Calculated properties

Q: What does HSE06+D3 give for Na2Zn3Se4O12 (C2/c, monoclinic)?
A: The computed Eg^dir is 5.35 eV.

Q: What does RPBE give for α-lithium iridate (C2/m, monoclinic)?
A: The cell volume per atom is 9.6 Å3/atom.

Q: What does revTPSS give for Mo2C (Pbcn)?
A: The cell volume per atom is 12.3 Å3/atom.

In the lab, Al3Na5F14 (P4/mnc) shows a formation enthalpy of -7581.4 kJ/mol (chiolite, single crystal, 298.15 K, solid-electrolyte emf).
Q: What does PET-OMATPES (a learned potential that was trained on r2SCAN), at its own relaxed structure and not DFT's give for chiolite Al3Na5F14?
A: The E_f is -3.54 eV/atom.

Q: What does HSE give for Fe2P-type dinickel phosphide?
A: The net magnetization is 0.00 μB/atom.

Measurements on Al20Ti2La (Fd-3m) find a = 14.771 Å (298 K, diffraction).
Task: estimate the HSE06+D3 result for Al20Ti2La (Fd-3m, cubic).
Answer: length of lattice vector a 14.435 Å

When TiAl (tetragonal P4/mmm) is measured, a = 2.826, c = 4.074 Å (phase in multiphase Dy-doped Ti-Al alloy, XRD Rietveld refinement).
Q: What does revPBE+D3 give for gamma-titanium aluminide?
A: The length of lattice vector a is 2.763 Å and the lattice constant c is 3.983 Å.

In the lab, CaO (Fm-3m) shows a formation enthalpy of -635 kJ/mol (298 K, Kubaschewski thermochemical tables).
Q: What does LDA give for calcium oxide (CaO)?
A: The E_f is -3.34 eV/atom.